| formula | space group | system | method | remark | result | measured |
|---|---|---|---|---|---|---|
| rhombohedral Li4Ta7PoO22 | R-3, rhombohedral | - | r2SCAN meta-GGA | - | bulk modulus B 148 GPa | - |
| magnesium scandium selenide spinel | - | (111)-oriented surface | r2SCAN meta-GGA | - | surface energy 0.72 J/m^2 | - |
| Y3Ag2Al7 | R-3m | (11-26) surface | r2SCAN meta-GGA | - | surface energy 1.35 J/m^2 | - |
| tetragonal V2Re | P42/mnm, tetragonal | - | r2SCAN meta-GGA | - | crystallographic density Dx 11.30 g/cc; decomposition energy (negative if stable) 234 meV per atom; crystal binding energy relative to isolated atoms 5.79 eV atom⁻¹; Fermi-level density of states 0.96 per eV per atom | - |
| monoclinic LiCaMgSiN3 | C2/m, monoclinic | - | HSE06 hybrid DFT | - | calculated Eg (direct) 4.63 eV | - |
| rhombohedral BeGaAsTe | R3m, rhombohedral | - | r2SCAN meta-GGA | - | enthalpy of formation -0.45 eV atom⁻¹ | - |
| α-quartz SiO2 | P3121 | - | r2SCAN meta-GGA | - | cell volume per atom 12.6 A^3/atom | volume = 12.56 Å³/atom (diffraction) |
| Zr4Co7Sn4 | R3m | - | r2SCAN meta-GGA | another defect is cheaper | formation energy of the most stable exchange antisite pair 2.57 eV | - |
| monoclinic TiNbO4 | Pc, monoclinic | - | SCAN | - | enthalpy of formation -3.07 eV atom⁻¹ | - |
| cubic Li2MgGe | F-43m, cubic | - | r2SCAN meta-GGA | - | G 38 GPa; E-modulus 88 GPa | - |
| hexagonal BaAg2 | P6/mmm, hexagonal | - | DFT-LDA | - | G 18 GPa; E-modulus 48 GPa | - |
| orthorhombic Ba8Zr3TiSe4S12 | Cmmm, orthorhombic | - | HSE06 hybrid DFT | - | bandgap calculated with spin–orbit coupling (SOC) 0.98 eV | - |